{"compound": "Co2SiO4", "space_group": "Pnma", "method": "revPBE", "remark": "in its own antiferromagnetic order", "magnetic moment [μ_B/atom]": 0.0}
{"compound": "M'-YTaO4", "system": "geometry optimized with r2SCAN", "method": "r²SCAN0", "computed E_g [eV]": 6.8, "expt.": "optical gap = 5.1 eV (at an unstated temperature, from absorption and luminescence, on a powder)"}
{"compound": "portlandite (Ca(OH)2)", "method": "PBE+D3", "computed E_g [eV]": 4.3}
{"compound": "Sc5Pb3", "space_group": "P63/mcm", "method": "LAK", "E_form [eV per atom]": -0.4, "expt.": "formation enthalpy = -490.4 kJ/mol (high-temperature direct synthesis calorimetry)"}
{"compound": "C14 HfMn2", "method": "vdW-DF-cx", "local spin moment on Hf [μ_B]": 0.07, "local spin moment on Mn [μ_B]": 0.88}
{"compound": "A15 Nb3Ge", "method": "AM05", "a [Å]": 5.097, "expt.": "a = 5.177 Å (Cr3Si type, Nb-rich limit of homogeneity range)"}
{"compound": "TmAu3", "space_group": "Pmmn", "method": "OFR2", "a [Å]": 4.933, "cell length b [Å]": 6.009, "unit-cell parameter c [Å]": 5.057, "expt.": "a = 5.068, b = 6.03, c = 4.93 Å (diffraction, on the paper's own axes)"}
{"compound": "BaHo2ZnO5", "space_group": "Pnma", "method": "DFT (PBEsol)", "remark": "of the electrons alone, at long wavelengths", "refractive index": 2.15, "n_max − n_min": 0.0240}
{"compound": "MgB4", "space_group": "Pnma", "method": "revPBE+D3", "a [Å]": 5.356, "cell length b [Å]": 4.345, "unit-cell parameter c [Å]": 7.382, "expt.": "a = 5.464, b = 4.428, c = 7.472 Å (diffraction, on the paper's own axes)"}
{"compound": "CeRhIn5", "space_group": "P4/mmm", "method": "LAK", "bulk modulus K [GPa]": 61, "expt.": "bulk modulus = 78.2 GPa (tetragonal HoCoGa5 type, powder, 10 K, high-pressure x-ray diffraction)"}
{"compound": "LiCuVO4", "space_group": "Imma", "method": "B3LYP", "a [Å]": 5.629, "cell length b [Å]": 5.735, "unit-cell parameter c [Å]": 9.351, "expt.": "a = 5.645, b = 5.8, c = 8.747 Å (X-ray diffraction, on the paper's own axes)"}
{"compound": "La4FeSb2Se10", "space_group": "Pbcm", "method": "DFT (PBE)", "E_form [eV per atom]": -1.3}